Computed values

strontium nitride bromide in #166 by r2SCAN => volume per atom 24.5 Å3/atom; vs measured: volume = 24.37 Å³/atom (diffraction)
Ba4Ti2O7(O2) in Pmma by r2SCAN+rVV10 => Wulff-averaged surface energy 0.78 J m-2, area fraction of the dominant facet family in the Wulff shape 51 %, equilibrium morphology flatness 1.93, elongation of the equilibrium crystal habit 1.2, equilibrium morphology sphericity 0.81, formation energy at a particle size of 5 nm -3.024 eV/atom
(CO₂)₂(SO₃) in #4 by r2SCAN+rVV10 => volume per atom 14.0 Å3/atom
hafnium dinitride in #205 by TASK => computed Eg^dir − Eg (TASK) 0.81 eV
AlRhF₆ in #148 by r2SCAN => K0 55 GPa
Al₄Sb₃As(100) surface in #215 by the study of adsorption in HSE06+D4 (starting from r2SCAN+rVV10's structures) => ΔE_ads of O (HSE06-D4) -2.30 eV, ΔE_ads of S (HSE06-D4) -2.32 eV, E_ads(O) − E_ads(S) (HSE06+D4) 0.02 eV
half-Heusler NbCoSb by r2SCAN => spin polarization of the current (negative for minority spin) 96 %, minimum plasma frequency over all directions 3.02 eV, plasma frequency maximized over polarization directions 3.02 eV, ρλ product 14.2 10⁻¹⁶ Ω m², resistivity × electron MFP, best axis 14.2 10⁻¹⁶ Ω m², ρ0λ along the worst transport axis 14.2 10⁻¹⁶ Ω m²
LaRh₂P₂ in #129 by r2SCAN => volume per atom 16.9 Å3/atom
Co₅Al₃ in #123, hydrogen interstitial (Hᵢ) by r2SCAN => change in total cell magnetisation on addition of one hydrogen atom -1.13 Bohr magnetons, drop in the cell's total magnetization with one H atom added 1.13 Bohr magnetons
Sr₂CaSn₂O₇ in #36 by r2SCAN+rVV10 => rigidity modulus 67 GPa, Young's modulus 173 GPa
Ba16LaCu7TaTe7O48 in Cmmm by r2SCAN+U (remark: the magnetic order is undecided) => ferromagnetic stabilization energy relative to the lowest competing magnetic order -13 meV per magnetic atom
CuVS₃ in #62 by r2SCAN => density 3.88 g/cm³, decomposition energy (negative if stable) 81 meV/atom, atomization energy per atom 4.21 eV/atom
LiCdAlTe₃ in #8 by HSE06 => magnetization M 0.00 μB/atom
ZnBeTe₂(110) surface in #65 by r2SCAN => ionization potential 5.51 eV
rhenium monoxide in #164, treated as non-magnetic by r2SCAN => E_form -1.13 eV/atom
Ca₁₀(CO₃)(PO₄)₆ in #1 by an estimate of Ce³⁺'s light (r2SCAN+U ΔSCF and a learned potential's force constants) => estimated Stokes shift for trivalent cerium 0.41 eV, estimated FWHM of each of the two Ce³⁺ emission bands at 300 K 254 meV